Calculated properties

Crystal	Symmetry	Case	Functional	Remark	Result	experimental value
ZrSiO4	I41/amd	-3% uniaxial strain along [110]	DFT-r2SCAN	-	εs 12.3	unstrained ZrSiO4 (zircon, I41/amd): static permittivity 12.5
ordered Sn0.5Ge0.5S0.75Te0.25	-	2D form	HSE06@PBE	-	computed bandgap 0.61 eV	-
Heusler MnPd2Sb	Fm-3m	+1.6% uniaxial strain along [001]	DFT-PBEsol	-	magnetic moment 1.06 μB per atom	unstrained MnPd2Sb (Fm-3m): saturation moment per atom 1.1 μB (powder)
ordered In0.875Al0.125P0.375Sb0.625	P3m1	(0001) biaxial strain, ε = +0.8%	DFT-PBEsol	-	strain energy 0.891 meV/atom; mean biaxial stress (tension positive) 0.801 GPa	-
MnGeO3 ilmenite	-	-	DFT-r2SCAN	-	highest spin magnetic moment among all atomic sites 4.530 μB	ordered moment 4.6 μB (for Mn, 4.2 K, time-of-flight neutron powder diffraction)
ordered GaTe0.5Se0.5	P-6m2	-	PET-OMat-S+D3(BJ) (machine-learned potential)	-	wavenumber of the lowest-lying optical phonon at the Brillouin zone centre (negative if imaginary) 18.84 cm⁻¹	-
Mg2ZnO3	P-3m1	-1% biaxial strain in the (0001) plane	DFT (LDA)	without LO-TO splitting	highest-frequency Γ mode without LO–TO splitting 646 cm⁻¹	-
MgZn5O6 (magnesium zinc oxide)	Cm	(001) biaxial strain, ε = +1.6%	DFT (LDA)	-	mh* (harmonic average over directions) 0.535 m_e; strain energy 3.206 meV/atom; mean biaxial stress (tension positive) 2.759 GPa	-
NaCl-type LiBr	-	at 3 GPa	rSCAN	-	computed bandgap 6.25 eV	LiBr (Fm-3m) at ambient pressure: optical gap 7.2 eV (lowest absorption peak)
KLaHf2O6 (potassium lanthanum hafnium oxide)	Pmm2	-	PBE+U	doubtful	mh* (harmonic average over directions) 1.737 m_e	-
TaWAs2 (tantalum tungsten arsenide)	Pmm2	ε_[001] = -1.5%, uniaxial	DFT-PBEsol	-	mean atomic volume 16.4 A^3/atom	-
ordered Sn0.25Ge0.75	P-3m1	+1.6% (0001) biaxial strain, out-of-plane dimension fixed	DFT-PBEsol	-	strain energy 5.751 meV/atom; mean biaxial stress (tension positive) 2.134 GPa	-
Mg-Zn compound Mg2Zn	P-6m2	-	DFT-PBE	-	lattice constant a 3.116 Å; c 14.27 Å; density ρ 3.156 g/cm^3; mean nearest-neighbour distance 2.919 Å; minimum distance from Zn to any other atom 2.880 Å	-
ordered Cd0.5Zn0.5Te	P3m1	-	revPBE	-	mean atomic volume 34.4 A^3/atom	-
Ti5NbC3N3	P3m1	-	MACE-MPA-0 (machine-learned potential)	-	C44 196.7 GPa	-
Be3ZnS3Se	R3m	-	PBE+D3	-	formation energy -0.92 eV per atom	-